DFT results

trigonal Te; GGA-PBEsol (remark: without LO-TO splitting); top zone-centre optical mode 126 cm^-1; vs experiment: highest zone-centre phonon 142 cm⁻¹ (crystalline tellurium, Raman scattering)
Ti3VO8 [Pm]; HSE; magnetic moment per atom 0.08 μB per atom
Ta5W3 [P4/mmm], -2.4% uniaxial strain along [001]; SCAN; DOS within ~0.2 eV of E_F 0.850 states/eV per atom
CrNa2O4Sc [P2/m, no. 10]; GGA-PBEsol; atomic volume 10.8 Å3/atom
NbSiV2 [Ama2, no. 40]; r²SCAN+SOC; atomic volume 14.1 Å3/atom
PtS8Ti3 [R-3m, no. 166], at 1.5 GPa; DFT-LDA (remark: doubtful: the gap is so narrow that the bands may be crossed or inverted); calculated minimum direct energy gap 0.071 eV
MgPb3Sn2Te6 [P3m1, no. 156]; GGA-PBEsol; atomic volume 31.4 Å3/atom
Hf3Rh [Pm-3n, no. 223]; r²SCAN; DOS within ~0.2 eV of E_F 1.150 states/eV per atom